{"formula": "La2Sn2O7", "sg": "Fd-3m", "case": "+3% uniaxial strain along [110], other dimensions held", "xc": "GW (G0W0 from r2SCAN)", "calculated minimum direct band gap [eV]": 4.284, "experiment": "unstrained La2Sn2O7 (pyrochlore, Fd-3m): band gap = 4.3 eV"}
{"formula": "C16H16N2Se4", "sg": "P-1", "xc": "HSE06+D3(BJ)", "calculated minimum direct band gap [eV]": 2.179}
{"formula": "ZrGeO4", "sg": "I41/a", "xc": "HSEsol", "calculated minimum direct band gap [eV]": 5.826}
{"formula": "S8O (octasulfur monoxide)", "sg": "Pca21", "case": "at 2 GPa", "xc": "r2SCAN+D3(BJ)", "calculated minimum direct band gap [eV]": 2.427}
{"formula": "Li3NbS2Se2", "sg": "Cmm2", "case": "+0.8% biaxial strain in the (100) plane", "xc": "HSE", "calculated minimum direct band gap [eV]": 3.759}
{"formula": "PbSnS2", "sg": "Amm2", "case": "+0.5% biaxial strain in the (001) plane", "xc": "LDA (VWN)", "calculated minimum direct band gap [eV]": 0.745}
{"formula": "ScInPbI6", "sg": "P312", "xc": "DSH", "calculated minimum direct band gap [eV]": 3.378}
{"formula": "SbGaO3", "sg": "Pnma", "xc": "LAK", "calculated minimum direct band gap [eV]": 2.777}
{"formula": "BaLuAgS3", "sg": "Cmcm", "case": "+0.5% biaxial strain in the (001) plane", "xc": "r²SCAN", "calculated minimum direct band gap [eV]": 2.194}
{"formula": "V2MoO8", "sg": "Cmm2", "case": "+2% biaxial strain in the (010) plane", "xc": "evGW0@PBEsol", "calculated minimum direct band gap [eV]": 2.966}
{"formula": "Pb2STe", "sg": "P4/mmm", "xc": "HSE", "calculated minimum direct band gap [eV]": 0.497}
{"formula": "Cs2NaSbO4", "sg": "I-4", "xc": "HSE", "calculated minimum direct band gap [eV]": 4.502, "hole eff. mass (directional harmonic avg.) [m_0]": 3.335}
{"formula": "Ag3CuS2", "sg": "I41/a", "case": "+0.8% biaxial strain in the (001) plane", "xc": "HSE", "calculated minimum direct band gap [eV]": 2.054, "median photon energy of the optical transitions [eV]": 4.955, "experiment": "Ag3CuS2 (I41/amd): optical gap = 1.05 eV (at room temperature, by diffuse reflectance, on a powder)"}
{"formula": "Cd3ZnSe4", "sg": "P-43m", "case": "on the lattice of Cd3ZnS4", "xc": "evGW@r2SCAN", "calculated minimum direct band gap [eV]": 2.274}
{"formula": "Ga5Al3Se7S", "sg": "P3m1", "case": "+1.5% shear strain between [11-20] and [0001]", "xc": "r2SCAN+D3(BJ)", "calculated minimum direct band gap [eV]": 1.239}
{"formula": "Cs2SnCl2At2", "sg": "I4/mmm", "case": "at 2 GPa", "xc": "HSE12", "calculated minimum direct band gap [eV]": 1.972, "hole eff. mass (directional harmonic avg.) [m_0]": 0.239}